When a sheet of GeSb2Te4 (+1% uniaxial strain in its plane, at right angles to a shortest lattice vector, other dimensions held) is calculated with DFT-r2SCAN (remark: doubtful), the conduction band minimum below the vacuum level is 4.24 eV.

We ran B3LYP on TiSiO4 (titanium orthosilicate) in F-43m, #216 and found that its calculated Eg (direct) is 6.318 eV.

When B1 In2 Sb3 in Imm2, #44 (uniaxial strain ε = -1.2% along [001]) is calculated with DFT-r2SCAN, the a is 4.281 Å, the cell length b is 12.98 Å, the unit cell dimension c is 6.167 Å, the D_calc is 5.868 g/cm3, the average distance from each atom to its closest neighbor is 2.482 Å and the shortest B–neighbor distance in the first coordination shell is 2.285 Å.

We ran DFT-PBE on As1 Ga1 In1 N1 in P3m1, #156 and found that its electronic density of states near the Fermi level (within about 0.2 eV) is 0.309 states/eV per atom.

When Al1 Cr2 Nb1 Se6 in R3, #146 is calculated with HSEsol, the calculated band gap is 0.00 eV.

We ran DFT (LDA) on Ge1 In2 O6 Zn1 in P-6m2, #187 (remark: doubtful: it includes the strain energy of another functional's geometry) and found that its ΔEf is -1.84 eV atom⁻¹.

We ran DFT-PBE on CrCoF2Cl2 in Cmmm and found that its ΔEf is -1.34 eV atom⁻¹.

When O3 Sn2 Zn1 in Cmme, #67 is calculated with DFT-PBE, the calculated band gap is 0.00 eV.

We ran DFT-PBE on SnO2 in P6222 and found that its mean atomic volume is 23.3 Å³/atom. Experimentally, SnO2 (P42/mnm) has a volume of 11.91 Å³/atom (diffraction).

We ran DFT-PBE on Al7 Ga1 P8 in R3m, #160 and found that its calculated band gap is 1.51 eV.

When Ge3 S2 Se2 Sn1 in Imm2, #44 is calculated with MACE-MPA-0 (machine-learned potential), the ΔEf is -0.26 eV atom⁻¹.

When Ge1 Si2 in P3m1, #156 (-2.4% (11-20) biaxial strain) is calculated with DFT-PBEsol, the a is 3.837 Å, the unit cell dimension c is 9.297 Å, the D_calc is 3.542 g/cm3, the average distance from each atom to its closest neighbor is 2.335 Å, the shortest Si–neighbor distance in the first coordination shell is 2.312 Å and the largest Si–ligand distance in the first coordination shell is 2.375 Å.

We ran DFT-r2SCAN on Ru2 Ta1 Ti1 in Fm-3m, #225 (under 6 GPa pressure) (remark: without LO-TO splitting) and found that its highest-frequency Γ mode without LO–TO splitting is 233 1/cm.

We ran DFT (LDA) on Hg3 Mg1 Te6 Zn2 in P3m1, #156 (remark: doubtful: it includes the strain energy of another functional's geometry) and found that its ΔEf is -0.32 eV atom⁻¹.

We ran DFT (LDA) on Mg1 Mo1 O6 Pb2 in I4/m, #87 (-2% (001) biaxial strain) and found that its calculated band gap is 1.19 eV.

We ran MACE-MPA-0+D3(BJ) (machine-learned potential) on monoclinic nickel diphosphide (remark: without LO-TO splitting) and found that its highest-frequency Γ mode without LO–TO splitting is 401 1/cm.

We ran PET-OMAD-S+D3(BJ) (machine-learned potential) on Hf2 S3 Se3 Ti1 in P3m1, #156 and found that its ΔEf is -1.43 eV atom⁻¹.

We ran LDA+U on CuAlO2 (copper aluminum oxide) in P4mm, #99 (constrained to the CuGaO2 lattice) and found that its electronic density of states near the Fermi level (within about 0.2 eV) is 0.284 states/eV per atom and its Fermi-surface average of vF is 5.268 10⁵ m/s.

When RhPtAl2 in P4/mmm is calculated with DFT-PBEsol, the calculated band gap is 0.00 eV.

We ran optB88-vdW on MgZrO3 (magnesium zirconate) in P4mm, #99 and found that its CBM effective mass is 0.44 m0.

When Co2 Ge1 Ni2 Si1 in P-6m2, #187 (constrained to the Ir2Ni2GeSi lattice) is calculated with DFT-PBE, the electronic density of states near the Fermi level (within about 0.2 eV) is 0.866 states/eV per atom, the electron spin polarization in an energy window around EF is -26.37 % and the max. atomic spin moment ms is 0.935 μB.

When Au2 Se4 Sn1 Zn1 in Aem2, #39 is calculated with AM05, the electronic density of states near the Fermi level (within about 0.4 eV) is 0.289 states/eV per atom.

When EuGe2-type calcium disilicide is calculated with DFT-PBE, the electronic density of states near the Fermi level (within about 0.2 eV) is 0.181 states/eV per atom.

We ran SevenNet-0+D3(BJ) (machine-learned potential) on cubic perovskite yttrium orthoaluminate and found that its Hill-averaged shear modulus GH is 115.0 GPa, its E_VRH is 290.6 GPa, its total-energy difference E − E_R-3c is 87.31 meV/atom, its Hill-averaged Poisson ratio is 0.263, its longitudinal wave speed cL in a polycrystal is 8.129 km/s and its polycrystalline shear wave velocity is 4.610 km/s. Experimentally, YAlO3 (Pnma) has a longitudinal speed of sound of 8.127 km/s (isotropic value from measured K). Experimentally, YAlO3 (perovskite structure, Pnma) has a transverse speed of sound of 4.57 km/s (polycrystal).